According to hybrid DFT (HSE06), Cd2MgSe5Zn2 (No. 44) has a computed E_g of 2.14 eV. According to hybrid DFT (HSE06), ε-Ag3Sn (No. 59) ((001) plane strained biaxially by +2%, remaining dimensions unchanged) has a computed E_g of 0.00 eV. Measurements on unstrained Ag3Sn (Pmmn) find a band gap of 0 eV (a metal, no gap). At the DD-RSH-CAM level, RbBrF6 (R-3m) shows a computed E_g of 8.08 eV. According to revTPSS, C2CaNi2Sr (No. 69) has a computed E_g of 0.00 eV. According to SCAN, cubic InN ((001) plane strained biaxially by +2.4%, remaining dimensions unchanged) has a computed E_g of 0.00 eV. In the lab, unstrained InN (zincblende, F-43m) shows a band gap of 0.61 eV (direct). At the DD-r2SCANH level, WSnO4 (Pnna) (+1% biaxial strain in the (001) plane) shows a computed E_g of 2.82 eV. As measured, unstrained WSnO4 (α, Pnna) has a band gap of 1.7 eV (approximate). At the HSE12 level, AlH5Rb2 (No. 123) shows a computed E_g of 3.54 eV. According to hybrid DFT (HSE06), CoGeV (No. 194) (-0.8% biaxial strain parallel to (0001)) has a computed E_g of 0.00 eV. At the DFT (PBEsol) level, LaLiSTe (No. 166) (-0.75% biaxial strain parallel to (10-10)) shows a computed E_g of 2.05 eV. At the DFT (r2SCAN) level, InGa2AlP2N2 (Pmm2) shows a computed E_g of 0.00 eV. According to hybrid DFT (HSE06), CsCl-type FH4N (strained +1.5% in shear between [110] and [001]) has a computed E_g of 8.58 eV. At the QSGW level, AuBiS2 (R-3m) (-1.5% biaxial strain in the (0001) plane) shows a computed E_g of 1.77 eV. At the hybrid DFT (HSE06) level, Cu2CdSiSe4 (Pmn21) (+6.75% shear strain between [100] and [001]) shows a computed E_g of 1.52 eV. At the TM level, AsBe2PSr (No. 107) shows a computed E_g of 0.55 eV. At the DD-r2SCANH level, Bi4O7 (No. 2) (+3% biaxial strain parallel to (100)) shows a computed E_g of 2.67 eV. Experimentally, unstrained Bi4O7 (P-1) has a band gap of 1.89 eV (optical gap quoted from earlier work). At the hybrid DFT (HSE06) level, Hg3MgSSe2Te (No. 8) (-1.2% biaxial strain parallel to (100)) shows a computed E_g of 0.87 eV.